DFT results

* Cd2AsI (space group P3m1): PBE+D3(BJ) formation energy from the elements -0.28 eV per atom
* CoTiGe (space group P-62m, No. 189): DFT (PBE) mean atomic volume 13.8 Å³/atom
* α-quartz SiO2 (space group P3221): DFT (r2SCAN) mean atomic volume 12.6 Å³/atom [experiment: volume 12.56 Å³/atom (298 K, diffraction)]
* magnesium metasilicate (MgSiO3) (space group C2/m, No. 12), +2.25% uniaxial strain along [010], other dimensions held: DFT (PBE) (remark: without LO-TO splitting) highest optical phonon frequency at Γ 993 cm⁻¹ [experiment: unstrained MgSiO3 (R-3): highest zone-centre phonon 802 cm⁻¹ (powder, 293 K, Raman spectroscopy)]
* ZrHfPb2O6 (space group R3m, No. 160), at 3 GPa: RPBE average electron effective mass 0.35 m_0
* GeSi3O8 (space group C2/m), -2.4% biaxial strain in the (001) plane: HSE06@PBE calculated lowest direct bandgap 6.483 eV
* Ge2SiC (space group P-4m2), -2% biaxial strain in the (100) plane: GFN1-xTB (tight binding) D(E) averaged from about 0.2 eV below to about 0.2 eV above E_F 0.114 states/eV per atom, energy relative to the unstrained structure 7.850 meV per atom, mean in-plane stress (negative in compression) -3.467 GPa
* AlFeLa2O6 (space group P4/mmm, No. 123): DFT (PBE) (remark: doubtful) maximum local spin moment 2.255 μB
* Mg2TiGeO6 (space group R3), -0.5% biaxial strain in the (0001) plane: DFT (PBE) calculated energy band gap 3.19 eV
* monoclinic gadolinium oxide (space group C2/m, No. 12): MACE-MPA-0 (machine-learned potential) mean atomic volume 14.8 Å³/atom [experiment: Gd2O3 (Ia-3): volume 15.80 Å³/atom (293 K, diffraction)]
* ZrReS2Te2 (space group P-6m2): r2SCAN+D3(BJ) cell parameter a 3.413 Å, c 13.61 Å, theoretical density 7.216 g/cc, average nearest-neighbor distance 2.663 Å, shortest S–neighbor distance in the first coordination shell 2.418 Å, distance from sulfur to the furthest atom in its first coordination sphere 2.418 Å
* NaIO2F2 (space group Cmcm), +2.4% biaxial strain in the (010) plane: PET-MAD-S 1.6 (machine-learned potential) mean atomic volume 16.1 Å³/atom [experiment: unstrained NaIO2F2 (Cmcm): volume 15.43 Å³/atom (293 K, diffraction)]
* anti-NiAs-type niobium nitride: DFT (r2SCAN) min. optical phonon freq. at Γ (imag. as negative) 175.1 cm⁻¹
* Sn2V (space group P6422, No. 181): DFT (PBEsol) net magnetization 0.16 Bohr magnetons per atom
* Ti5CN4 (space group Immm), -2.4% uniaxial strain along [001]: DFT (PBE) distance from nitrogen to the furthest atom in its first coordination sphere 2.138 Å, average strain perpendicular to the loading direction 0.549 %
* Mo2W2Se3Te5 (space group P3m1, No. 156), -1.6% biaxial strain in the (0001) plane: DFT-LDA (remark: doubtful) average electron effective mass 0.73 m_0